First-principles data

Crystal & Space group & System & Method & Remark & Formation energy [eV per atom] & measured \\
\hline
Cd1 Mg1 Se4 Zn2 & Cm & - & DFT (PBEsol) & - & -0.76 & - \\
Cd2 Se1 Te1 & P4/nmm & started as P4/nmm & TPSS & doubtful: it includes the strain energy of another functional's geometry & -0.37 & - \\
B2 C6 Rb1 & Amm2 & - & PW91 & doubtful: it includes the strain energy of another functional's geometry & -0.10 & - \\
Au3Sb & Pmm2 & - & DFT (PBEsol) & - & 0.07 & - \\
CdSnO3 & Pnma & - & SevenNet-l3i5+D3(BJ) (machine-learned potential) & - & -1.50 & - \\
Cs2 Fe2 O7 Sb2 & P3̄m1 & - & PBE+U & - & -1.84 & - \\
Ga1 S1 Se1 Tl1 & P6̄m2 & - & rVV10 & - & -0.36 & - \\
Al2Cu & P4/mmm & - & DFT (PBE) & doubtful: it includes the strain energy of another functional's geometry & -0.03 & Al2Cu (I4/mcm): formation enthalpy -9.75 kcal/mol (298 K) \\
Pb1 S1 Se1 Sn1 & Pmm2 & - & DFT-LDA & - & -0.48 & - \\
Bi1 Ge1 S4 Sb1 & R3m & - & DFT-LDA & - & -0.32 & - \\
B3 Ga1 P4 & P4̄3m & - & AM05 & - & -0.24 & - \\
C1 O4 Sn1 & C2/m & - & r2SCAN meta-GGA & - & -1.13 & - \\
Nb1 S4 W1 & P3̄m1 & - & DFT-LDA & - & -1.13 & - \\
ScGaO3 & R32 & - & SevenNet-l3i5 (machine-learned potential) & - & -2.63 & - \\
Mg1 Te2 Zn1 & R3m & - & r2SCAN meta-GGA & - & -0.79 & - \\
Pb5 S2 Se3 & R3̄m & - & r2SCAN meta-GGA & - & -0.70 & - \\
Al1 Ga2 P3 & P3m1 & - & r2SCAN meta-GGA & - & -0.60 & - \\
LiBS₂ (lithium metathioborate) & I4̄2d & - & PBE+D3(BJ) & doubtful: it includes the strain energy of another functional's geometry & -0.93 & - \\
C1 Si1 Ti1 W1 & R3m & - & MACE-MPA-0 (machine-learned potential) & - & -0.44 & - \\
calcite (calcium carbonate) & - & - & DFT-LDA & doubtful: it includes the strain energy of another functional's geometry & -2.51 & formation enthalpy -1206.9 kJ/mol (calcite, 298 K) \\
Ba1 Ge2 Mg1 O8 Sr2 & P3̄m1 & - & PW91 & doubtful: it includes the strain energy of another functional's geometry & -2.48 & - \\
Ni1 Pt1 Ru2 & P6̄m2 & - & r2SCAN+rVV10 & - & 0.18 & - \\
Ba1 Pd2 Sb2 & P4/mmm & - & vdW-DF-C09 & - & -0.68 & - \\
β-silicon nitride & - & - & DFT (PBE) & - & -1.10 & formation enthalpy -828 kJ/mol (powder, 298.15 K, fluorine combustion calorimetry) \\